Compound & Symmetry & System & Theory & Remark & Result & measured \\
\hline
trigonal Ge2SbAsTe5 & P3m1 & +0.75% biaxial strain in the (0001) plane & HSE06@PBE & doubtful: the step to a band edge, which was taken from another method's bands, may not hold here & calculated direct gap E_g,dir 0.464 eV & - \\
Pt3SeS5 & P3m1 & +1.5% biaxial strain in the (0001) plane & rev-vdW-DF2 & - & calculated band gap 0.00 eV & - \\
hexagonal AuAgIn & P63/mmc & - & SevenNet-0 (machine-learned potential) & - & softest optical mode frequency at q = 0 (negative if unstable) -31.83 cm^-1 & - \\
tetragonal SrNi2As2 & P4/nmm & - & WC & - & density of states N(E) averaged over approximately E_F ± 0.2 eV 0.655 states/eV per atom & - \\
MoCuAl10 & R-3 & - & PET-OMat-S (machine-learned potential) & - & elastic stiffness coefficient c44 20.92 GPa; VRH Poisson's ratio 0.366; longitudinal sound velocity v_l (polycrystalline) 6.153 km/s; transverse wave speed c_T in a polycrystalline solid 2.832 km/s; Debye temperature (elastic) 379.5 K & - \\
hexagonal Rb4CuPBr3 & P-6m2 & - & HSE06 hybrid DFT & doubtful: the k-mesh, or the interpolation on it, may be too coarse & total magnetic moment per atom 0.00 Bohr magnetons per atom & - \\
CoNiGe2 & Pmc21 & -2% biaxial strain in the (100) plane & DFT (PBE) & - & calculated band gap 0.00 eV & - \\
Heusler MnFe2Al & Fm-3m & - & DFT (PBEsol) & not the ground state & total magnetic moment per atom 0.51 Bohr magnetons per atom & saturation moment per atom = 0.3425 μB (2 K, spontaneous magnetization) \\
orthorhombic HfZrNb2Si4 & Pmmm & at 3 GPa & DFT (PBEsol) & - & longest Si bond length in the first coordination shell 3.018 Å; volume strain ε_V -2.002 % & - \\
hexagonal Sc2CuGeN4 & P-6m2 & on the lattice of Sc2CuSiN4 & DFT (PBE) & - & density of states N(E) averaged over approximately E_F ± 0.2 eV 0.431 states/eV per atom & - \\
W3Ge2Si4 & Cm & - & PET-OMat-S (machine-learned potential) & - & bulk modulus B_0 198 GPa & - \\
monoclinic Ag3CuIn2Sn2 & Pm & +2.4% biaxial strain in the (100) plane, other dimensions held & DFT (PBE) & - & density of states N(E) averaged over approximately E_F ± 0.2 eV 0.409 states/eV per atom; mean in-plane stress σ_∥ (positive = tensile) 2.580 GPa & - \\
tetragonal Cd2HgBr3I3 & I-4m2 & - & PW91 & doubtful & density of states N(E) averaged over approximately E_F ± 0.2 eV 0.040 states/eV per atom & - \\
orthorhombic NaLaHf2Te6 & Amm2 & - & DFT (PBE) & - & heat of formation -0.78 eV per atom & - \\
orthorhombic Li2CdSiO4 & C2221 & +1.5% uniaxial strain along [001] & HSE06@PBE & - & calculated band gap 4.42 eV & - \\
Ti4PdNi3Si4 & Pm & - & r2SCAN meta-GGA & - & average volume per atom 13.4 A^3/atom & - \\
Ge4SeTe3 & C2/m & at 4 GPa & DFT-LDA & - & average volume per atom 22.9 A^3/atom & - \\
ZrSn3O8 & I-42m & - & PET-OMat-S (machine-learned potential) & - & average volume per atom 11.9 A^3/atom & - \\
FeGa2 & P4/mmm & - & MACE-MPA-0 (machine-learned potential) & - & elastic stiffness coefficient c44 41.70 GPa; VRH Poisson's ratio 0.298; longitudinal sound velocity v_l (polycrystalline) 4.500 km/s; transverse wave speed c_T in a polycrystalline solid 2.411 km/s; Debye temperature (elastic) 326.7 K & - \\
hexagonal perovskite cesium magnesium chloride & - & -4.5% biaxial strain in the (0001) plane, other dimensions held & revTPSS & - & energy difference ΔE with respect to the unstrained lattice 14.93 meV/atom; mean in-plane stress σ_∥ (positive = tensile) -2.000 GPa & - \\
tetragonal Pb2TiSnO6 & P4/mmm & at 15 GPa & DFT (PBE) & - & calculated direct gap E_g,dir 1.776 eV & - \\
hexagonal Mn2IrCoGe2 & P-6m2 & - & AM05 & - & total magnetic moment per atom 1.02 Bohr magnetons per atom & - \\
hexagonal V10Sn3Si3 & P-62m & -3.6% biaxial strain in the (10-10) plane, other dimensions held & PET-OMAD-S (machine-learned potential) & - & energy difference ΔE with respect to the unstrained lattice 45.32 meV/atom; mean in-plane stress σ_∥ (positive = tensile) -14.91 GPa & - \\
rhombohedral CdSnS2 & R3m & - & optB86b-vdW+U & doubtful & electron effective mass 0.62 m₀ & - \\